{"compound": "Cd3ZnSeTe3", "space_group": "Pmm2, No. 25", "system": "Bi on the Te site (next to 3 Cd and 1 Zn), sublattice concentration 1/12", "method": "PBEsol", "remark": "doubtful", "net spin moment of the cell [μB]": 0.157, "largest spin moment on one atom [μB]": 0.023}
{"compound": "ZrTa2Ir9", "space_group": "P4/mmm, No. 123", "system": "neutral missing Ta atom, 24-atom cell, μi = μi(pure element)", "method": "HSE06", "remark": "doubtful: it includes the strain energy of another functional's geometry", "formation energy [eV]": 6.94}
{"compound": "UCu2Si2", "space_group": "P4/nmm, No. 129", "experiment": "UCu2Si2 (I4/mmm): saturation moment per atom = 0.31 μB (single crystal, 4.2 K, magnetisation)", "method": "PBEsol", "magnetic moment [μB/atom]": 0.43}
{"compound": "Ga3Al3AsSb5", "space_group": "P3m1, No. 156", "system": "neutral Ga antisite on the Sb site (site 1 of 5), 36-atom simulation cell", "method": "EV93", "remark": "doubtful: the moment doesn't fit the electron count, so bands are partly filled on this k-mesh", "net spin moment of the cell [μB]": 0.877, "largest spin moment on one atom [μB]": 0.107}
{"compound": "Ti5In4Ga", "space_group": "P4/mmm, No. 123", "system": "(110) surface, 8.3 Å thick film", "method": "HSE06", "remark": "doubtful: it includes the strain energy of another functional's geometry", "surface energy [J/m2]": 1.50}
{"compound": "SrSeO3 (strontium selenite)", "space_group": "Pnma, No. 62", "system": "Fe on the Se site, sublattice concentration 1/8", "method": "r2SCAN", "substitution energy [eV]": 0.50}
{"compound": "LaRhGe", "space_group": "I41md", "method": "PBEsol", "elastic constant C33 [GPa]": 162.5, "elastic constant C44 [GPa]": 11.26, "Poisson's ratio (Hill average)": 0.419, "longitudinal speed of sound in a polycrystal [km/s]": 4.045, "transverse speed of sound in a polycrystal [km/s]": 1.507, "elastic Debye temperature [K]": 181.8}
{"compound": "ScZr2Bi", "space_group": "Cmcm, No. 63", "system": "(001) surface, 4.3 Å thick film", "method": "PBEsol", "computed band gap [eV]": 0.00}
{"compound": "θ-tantalum(III) nitride", "space_group": "P-6m2, No. 187", "system": "Al on the Ta site, sublattice concentration 1/18", "method": "SG4", "density of states within about 0.4 eV of the Fermi level [states/eV per atom]": 0.265}
{"compound": "HoOF", "space_group": "R-3m", "system": "(0001) surface, 12.5 Å film", "method": "PBEsol+U", "magnetic moment [μB/atom]": 1.33}
{"compound": "ScNbGe", "space_group": "I4/mmm", "system": "(001) surface, 7.4 Å film", "method": "r2SCAN", "density of states within about 0.2 eV of the Fermi level [states/eV per atom]": 0.527}
{"compound": "Sc5SeS4", "space_group": "R-3m, No. 166", "system": "Cl on the Se site, sublattice concentration 1/4", "method": "r2SCAN", "lattice constant a [Å]": 3.709, "lattice constant c [Å]": 45.85, "mean distance from the doped site to its 6 nearest neighbours [Å]": 2.902, "change in volume per atom [%]": 0.107}
{"compound": "In5GaSe3S3", "space_group": "Cm, No. 8", "system": "two-dimensional (2D) nanosheet, 1L", "method": "HSE06+D3", "computed smallest direct gap [eV]": 2.558}
{"compound": "Y5ScN6", "space_group": "C2/m, No. 12", "method": "PET-OMat-S+D3(BJ) (machine-learned potential)", "volume [Å³/atom]": 13.9}
{"compound": "BeZnS2", "space_group": "Pmc21, No. 26", "method": "PBEsol", "formation energy [eV/atom]": -0.95}
{"compound": "WO2 (tungsten(IV) oxide)", "space_group": "Pbcn, No. 60", "method": "vdW-DF-cx", "density of states within about 0.4 eV of the Fermi level [states/eV per atom]": 0.304}
{"compound": "LaRh4Hg", "space_group": "F-43m, No. 216", "method": "r2SCAN", "volume [Å³/atom]": 17.9}
{"compound": "YbGa", "space_group": "Pm-3m, No. 221", "system": "(110) surface, 7.5 Å thick film", "method": "r2SCAN", "surface energy [J/m2]": 0.92}
{"compound": "SbSe2", "space_group": "R-3m, No. 166", "system": "two-dimensional (2D) nanosheet, 1L", "method": "rVV10", "formation energy [eV/atom]": 0.00}
{"compound": "CaNiSi2", "space_group": "P63/mmc, No. 194", "method": "SevenNet-0 (machine-learned potential)", "volume [Å³/atom]": 17.5}
{"compound": "Hf2Zr2S3Se5", "space_group": "P1", "method": "r2SCAN+D3(BJ)", "lattice constant a [Å]": 3.723, "lattice constant b [Å]": 6.451, "lattice constant c [Å]": 12.71}
{"compound": "SrAgBi", "space_group": "F-43m", "system": "(110) surface, 5.0 Å film", "method": "HSE06", "computed band gap [eV]": 0.81}
{"compound": "Ga6Te4SeS", "space_group": "Cm, No. 8", "method": "rev-vdW-DF2", "remark": "doubtful: it includes the strain energy of another functional's geometry", "formation energy [eV/atom]": -0.42}
{"compound": "Ti3MoGa2", "space_group": "P4/mmm, No. 123", "system": "(110) surface, 9.0 Å thick film", "method": "HSEsol", "computed band gap [eV]": 0.00}
{"compound": "W2TiVO8", "space_group": "Imm2, No. 44", "system": "(100) surface, 10.1 Å thick film", "method": "HSE06", "remark": "doubtful: it includes the strain energy of another functional's geometry", "surface energy [J/m2]": 0.22}
{"compound": "Pt4AuCu", "space_group": "P4/mmm, No. 123", "system": "(110) surface, 9.8 Å thick film", "method": "PET-OMat-S (machine-learned potential)", "surface energy [J/m2]": 1.67}
{"compound": "V3C", "space_group": "Cmcm, No. 63", "system": "(010) surface, 12.6 Å thick film", "method": "PBEsol", "work function [eV]": 4.39}
{"compound": "Ir3Ni", "space_group": "P-6m2, No. 187", "system": "(11-20) surface, 5.4 Å thick film", "method": "r2SCAN", "density of states within about 0.2 eV of the Fermi level [states/eV per atom]": 1.310, "spin polarisation near the Fermi level [%]": -12.61, "largest spin moment on one atom [μB]": 0.834}
{"compound": "CaMgP2Se6", "space_group": "R3, No. 146", "system": "two-dimensional (2D) nanosheet, 4-layer-thick film", "method": "r2SCAN+D3(BJ)", "electron effective mass [m_e]": 0.47}
{"compound": "Zr3FeN", "space_group": "Cmcm", "system": "(110) surface, 12.5 Å film", "method": "r2SCAN+rVV10", "work function [eV]": 3.14}
{"compound": "LaPtGeSi", "space_group": "P21/m, No. 11", "system": "Pb on the Ge site, sublattice concentration 1/8", "method": "r2SCAN", "substitution energy [eV]": 0.92}
{"compound": "Co3AsO8", "space_group": "R-3m, No. 166", "method": "r2SCAN", "lattice constant a [Å]": 5.587, "lattice constant c [Å]": 13.68}